Calculated properties

crystal; symmetry; system; method; cell volume per atom [Å3/atom]; measured
tetragonal TaAl; P4/mmm, no. 123; -; PBEsol; 16.4; -
TiFeSb; F-43m; -; AM05; 17.0; -
monoclinic Sr2PbSnO6; C2/m, no. 12; (001) plane strained biaxially by +3%; CHGNet 0.3.0+D3(BJ) (machine-learned potential); 14.8; -
tetragonal HfO2 (hafnium oxide); P42/nmc, no. 137; -; PBEsol; 11.0; HfO2 (P21/c): volume = 11.53 Å³/atom (diffraction)
Cu6InAuS4; R-3; -; PET-OMat-S (machine-learned potential); 16.8; -
monoclinic W6MoN7; Cm, no. 8; ε_[010] = -0.5%, uniaxial; SevenNet-l3i5 (machine-learned potential); 10.4; -
cubic La3YAl4O12; Im-3m, no. 229; -; PBEsol; 10.6; -
cubic Ru8Fe4B; Fd-3m, no. 227; -; PBE; 12.8; -